First-principles data

Fe3CoMn2 (P4/mmm), at 10 GPa | r2SCAN meta-GGA (remark: doubtful) | volume: 11.0 Å³ per atom
pyrochlore Lu2Ti2O7, biaxial ε∥ = +1%, (001) plane | r2SCAN meta-GGA (remark: without LO-TO splitting) | highest zone-center phonon frequency: 795 cm⁻¹
Cu3AuAg8 (C2/m) | r2SCAN meta-GGA | mean distance from Au to its 12 nearest neighbours: 2.848 Å | mean distance from Cu to its 12 nearest neighbours: 2.811 Å
Al5Ni (P4/mmm) | EAM (force field) | bulk modulus: 81 GPa
RuNiCu2Al4 (Pmmm) | HISS | density of states within about 0.2 eV of the Fermi level: 0.211 states/eV per atom
BaCuZnIn (R3m) | HSE06 hybrid DFT | volume: 27.1 Å³ per atom
Cs2GeF2Cl4 (I4/mmm), +1% biaxial strain in the (001) plane | r2SCAN+D3(BJ)-ATM | mean electronic relative permittivity: 2.424 | long-wavelength refractive index (mean over directions): 1.557 | birefringence (extraordinary less ordinary index): -0.058
PdS2F (C2221) | MS-PBEl | formation energy: -0.47 eV per atom
CdZn2Ga (P4/mmm), on the lattice of AuZn2Ga | r2SCAN meta-GGA | mean distance to the nearest neighbour: 2.541 Å | mean distance from the Cd site to its 10 nearest neighbours: 2.776 Å
Li4ZnN2 (R-3m) | vdW-DF2 | hole mass (harmonic mean over directions): 1.274 m_e
Mg5CdZn2O8 (P4/mmm) | DFT (PBEsol) (remark: without LO-TO splitting) | highest zone-center phonon frequency: 637 cm⁻¹
Mg2ZrS3O (Cm) | r2SCAN+D3(BJ) (remark: without LO-TO splitting) | highest zone-center phonon frequency: 548 cm⁻¹
InTaO4 (Cmmm), shear strain of +1.5% between the [010] and [100] directions | HSE06 hybrid DFT | calculated band gap: 4.15 eV
K2AuCuTe2 (C2/m) | r2SCAN meta-GGA | mean distance from the Te site to its 2 nearest neighbours: 2.545 Å
Ti4C3O (Cmmm) | r2SCAN+rVV10 | density of states within about 0.2 eV of the Fermi level: 0.306 states/eV per atom
K2ClBr (P4/mmm) | DFT (PBEsol) | volume: 33.0 Å³ per atom
AgLiIn2Se4 (I-4) | PET-OMat-S (machine-learned potential) | formation energy: -0.66 eV per atom
In2BP3 (I-4m2), biaxial ε∥ = -1%, (001) plane | HSE06 hybrid DFT | calculated band gap: 1.07 eV
HfSn2Te6 (P-3m1), biaxial ε∥ = +2%, (0001) plane | r2SCAN+D3(BJ) | volume: 32.7 Å³ per atom
Na2SrPbBr6 (R3) | HSE06+BSE | binding energy of the lowest direct exciton: 0.882 eV | energy of the lowest bright exciton: 4.011 eV | refractive index at 589 nm with excitons: 2.118
SiSn (P6_3mc) | DFT-LDA (remark: without LO-TO splitting) | highest zone-center phonon frequency: 360 cm⁻¹
Zr2CSb (R-3m) | r2SCAN meta-GGA | density of states within about 0.2 eV of the Fermi level: 0.521 states/eV per atom | mean Fermi velocity: 5.216 10⁵ m/s | Drude plasma energy (mean over directions): 4.890 eV | Drude plasma energy (in the basal plane): 5.571 eV | Drude plasma energy (along c): 3.110 eV | resistivity times mean free path, ρλ (mean over directions): 12.18 10⁻¹⁶ Ω m²
Mg2PN3 (Cmc2_1) | DD-RSH-CAM | calculated band gap: 6.07 eV [measured: band gap = 5.0 eV (powder, diffuse reflectance)]
KTlSSe (I212121) | BLYP (remark: doubtful: it relaxed to a cell whose proportions differ from the given one's by over 8%) | volume: 37.6 Å³ per atom
ScAgCd2 (Fm-3m) | HSE06 hybrid DFT | bulk modulus: 74 GPa
Hf2TaS3Te3 (P3m1) | r2SCAN+rVV10 | lowest optical phonon at the zone centre (negative if imaginary): 17.83 cm⁻¹
TiNb2Ru5Al2 (P4/mmm) | r2SCAN+SOC | formation energy: -0.64 eV per atom
Ga3NPAs (P3m1) | DFT (PBEsol) | bulk modulus: 91 GPa
CuAgO (Cmcm) | HSE06 hybrid DFT | volume: 14.4 Å³ per atom
La2O2Te (I4/mmm), +2.25% strain applied along the [110] axis | DFT (PBEsol) | energy relative to the unstrained cell: 4.171 meV/atom | uniaxial stress, positive in tension: 2.820 GPa
ZrMoSe3Te (P3m1), biaxial ε∥ = -1%, (0001) plane | DFT-LDA | calculated band gap: 0.00 eV
Na2CaSnSTe3 (Cm), biaxial ε∥ = +1%, (100) plane | r2SCAN meta-GGA | energy relative to the unstrained cell: 0.710 meV/atom | mean in-plane stress, positive in tension: 0.305 GPa